DFT results

| Crystal | Space group | System | Functional | Remark | Result | experiment |
|---|---|---|---|---|---|---|
| CsAgCl2 | Cmcm | interstitial Cl | HSE06 | further charges may be stable | (0/−) CTL above the VBM 1.03 eV; (0/−) CTL below the CBM 2.76 eV | - |
| (001)-oriented SmRuSi surface | P4/nmm | terminated by Sm over Si | r²SCAN | - | E_surf 0.63 J m-2 | - |
| LiMnI₃ | C2/m | - | r2SCAN+U+rVV10 | - | calculated band gap of the monolayer 3.77 eV; calculated lowest single-layer direct bandgap 3.78 eV; calculated energy gap of an isolated layer including spin–orbit effects 3.62 eV | - |
| Ca₂Ga₂O₅ | Ima2 | Ca vacancy migration, ion charge: 2, path: the easiest | HSE06 on a learned potential's paths | - | activation barrier for hopping 1.73 eV | - |
| HP2-silicon disulfide | - | missing Si atom (v_Si), 4e (0.06, 0.14, 0.34), under optimal growth conditions for forming this defect | r2SCAN with HSE06 band edges | - | defect formation energy of the +2 charge state for EF at the valence band edge 0.32 eV; defect formation energy of the +1 charge state for EF at the valence band edge 1.01 eV; defect formation energy of the 0 charge state for EF at the valence band edge 2.02 eV; defect formation energy of the -1 charge state for EF at the valence band edge 4.88 eV; defect formation energy of the -2 charge state for EF at the valence band edge 7.51 eV; defect formation energy of the -3 charge state for EF at the valence band edge 11.43 eV | - |
| (010)-oriented Bi₃PtO₇ surface | C222₁ | terminated by half a plane of O over 2 Bi, half a plane of O and 4 O | r²SCAN | - | O surface-atom displacement along the outward normal, referenced to the slab center -0.23 Å | - |
| NbNiP₂ | Pnma | - | r²SCAN | - | cell volume per atom 13.7 Å3/atom | volume = 13.78 Å³/atom (diffraction) |
| AlN | F-43m | N on Al's site | DD-RSH-CAM | - | (−/2−) CTL above the VBM 5.30 eV; (−/2−) CTL below the CBM 0.27 eV | - |
| FeV2O4 | I41/a | (101) surface, ending in half a plane of V over Fe | r2SCAN+U | - | V surface-atom displacement along the outward normal, referenced to the slab center -0.04 Å | - |
| Ba₃Cr₂O₈ (barium chromate(V)) | C2 | (001)-oriented surface, terminated by Ba over 3 O, from the bulk band edges | r2SCAN+U | - | CBM depth below vacuum 1.83 eV | - |
| CdAlSbS | R3m | S on Sb's site | r2SCAN+rVV10 with HSE06 band edges | - | (+/0) CTL above the VBM 1.02 eV; (+/0) CTL below the CBM 0.02 eV | - |
| tetragonal garnet calcium metagermanate | - | Cr incorporated on the Ge sublattice (Cr_Ge), 4a (0, 0.25, 0.12) | r2SCAN with HSE06 band edges | further charges may be stable | (2+/+) CTL above the VBM 1.81 eV; (2+/+) CTL below the CBM 2.76 eV; (+/0) CTL above the VBM 2.93 eV; (+/0) CTL below the CBM 1.65 eV | - |
| Bi2ZnZrO6 | R3 | Zn vacancy, in the growth that favours it most | r2SCAN with HSE06 band edges | - | defect formation energy of the -2 charge state for EF at the valence band edge 5.09 eV | - |
| MgGaF₅ | C222₁ | O incorporated on the F sublattice (O_F), 4a (0.66, 0, 0) | r2SCAN with HSE06 band edges | - | number of unpaired spins in charge state +1 2; number of unpaired spins in charge state 0 1; number of unpaired spins in charge state -1 0.00 | - |
| (010)-oriented SnSiS₃ surface | P2₁/c | terminated by Sn over S and S, from the bulk band edges | r2SCAN+rVV10 | - | CBM depth below vacuum 3.04 eV | - |
| (021)-oriented CaPdPt₂O₆ surface | Cmmm | terminated by 2 O over O, from the bulk band edges | HSE06 | - | ionization potential (IP) 5.98 eV | - |